How well do first-principles methods describe BaPtSi (P213)?

Lattice constant a: calculated: PBEsol 6.618 Å; r2SCAN 6.677 Å; PBE 6.723 Å | expt.: 6.639 Å (powder X-ray diffraction); 6.624 Å (single crystal, 293 K, single-crystal X-ray diffraction); 6.633 Å